First-principles data

Calculations on SnPd$_{2}$Cu in Fm-3m, cubic with hybrid DFT (HSE06) (remark: without LO-TO splitting) yield a highest zone-center phonon of 176 cm⁻¹.
With DFT-LDA, we obtain for Zr$_{2}$TiSe$_{3}$Te$_{3}$ in P3m1, trigonal a lowest optical phonon at the zone centre (negative if imaginary) of 23.81 cm⁻¹.
Calculations on SrCa$_{3}$Cd$_{2}$O$_{6}$ in C2, monoclinic with hybrid DFT (HSE06) yield a volume of 14.0 Å³ per atom.
With DFT (PBEsol), we obtain for Sn$_{2}$Pb$_{2}$SSe$_{2}$Te in Pmm2, orthorhombic a volume of 28.4 Å³ per atom.
With OFR2, we obtain for Y2Pt3Cu in R-3m (on the lattice of Y2Ru3Cu) a density of states within about 0.2 eV of the Fermi level of 0.558 states/eV per atom.
Calculations on SnS in Pnma (+1.2% uniaxial strain along [001]) with optB86b-vdW yield a volume of 24.4 Å³ per atom. As measured, unstrained SnS (Pnma) has a volume of 24.31 Å³/atom (diffraction).
With TPSS, we obtain for Ba$_{3}$Au$_{2}$Cd$_{2}$As$_{4}$ in P-3m1, trigonal (remark: doubtful: it includes the strain energy of another functional's geometry) a formation energy of -0.81 eV per atom.
With rev-vdW-DF2, we obtain for Mg$_{3}$AgGa$_{2}$Al$_{3}$ in P-62m, hexagonal a density of states within about 0.2 eV of the Fermi level of 0.344 states/eV per atom.
With DFT (PBEsol), we obtain for cotunnite (PbCl2) in Pnma a bulk modulus of 28 GPa. As measured, it has a bulk modulus of 28.94 GPa (orthorhombic, 298 K, adiabatic, Hill average of single-crystal constants, Brillouin scattering elastic constants).
Calculations on Sr$_{2}$CoO$_{3}$ in Immm, orthorhombic with DFT (r2SCAN) yield a volume of 14.3 Å³ per atom.
Calculations on Ti2RuCu in Fm-3m with DFT (PBEsol) yield a formation energy of -0.37 eV per atom.
With DFT (r2SCAN), we obtain for Mo$_{2}$NiRh in Pmm2, orthorhombic (on the lattice of Mo2IrRh) a phonon-limited resistivity at 300 K of 23.1 μΩ cm.
With LDA+SOC, we obtain for MgCeSn in I4/mmm, tetragonal (+1% biaxial strain in the (100) plane) a density of states within about 0.2 eV of the Fermi level of 3.370 states/eV per atom, a largest spin moment on one atom of 0.683 μB and a largest orbital moment on one atom, in size of 0.834 μB. Experimentally, unstrained MgCeSn (Pnma) has an ordered moment of 1.45 μB (for Ce, 2 K, neutron powder diffraction).
Calculations on MnNi$_{7}$ in Fm-3m, cubic (-1.5% biaxial strain in the (001) plane) with DFT (PBEsol) yield a magnetic moment of 0.96 μB per atom.
With DFT (PBEsol), we obtain for ordered AlAs$_{0.2}$Sb$_{0.8}$ in Cm, monoclinic a hole mass (harmonic mean over directions) of 0.192 m_e, a shear modulus (Hill average) of 30.57 GPa, a Young's modulus (Hill average) of 77.72 GPa, a Poisson's ratio (Hill average) of 0.271 and a Vickers hardness (empirical estimate) of 4.616 GPa.
Calculations on B$_{2}$NP in P-4m2, tetragonal (+1% biaxial strain in the (001) plane) with GFN1-xTB (tight binding) yield a computed band gap of 2.92 eV.